When Pb₂FeTaO₆ (lead iron tantalum oxide) (space group I4/m) is calculated with r2SCAN (remark: not the ground state), the largest atomic spin magnetic moment is 4.089 μB. In the lab, Pb2FeTaO6 (alloy, R3m) shows an ordered moment of 3.08 μB (for Fe, 10 K, neutron powder diffraction).